Compound, Symmetry, Case, experimental value, Functional, Mean atomic volume [Å3/atom]
trigonal InAuBaAs2, #156, -1.5% uniaxial strain along [0001], -, MACE-MPA-0 (machine-learned potential), 28
In, Im-3m, -, In (I4/mmm): volume 25.49 Å³/atom (diffraction), PBEsol, 26
PbHfO2S, P4/mmm, at 3 GPa, -, PET-MAD-S 1.6 (machine-learned potential), 17
rhombohedral SnPbI4, #166, -, -, rev-vdW-DF2, 42
tetragonal CrTiCa2O6, #123, -, -, PBE, 11
Hf2Zr3O10, R-3m, +2% biaxial strain in the (0001) plane, -, SevenNet-l3i5 (machine-learned potential), 11
zinc-blende ZnSe, F-43m, -, volume 22.55 Å³/atom (diffraction), r2SCAN, 23
orthorhombic InCsOS, #25, at 1.5 GPa, -, MACE-MPA-0 (machine-learned potential), 27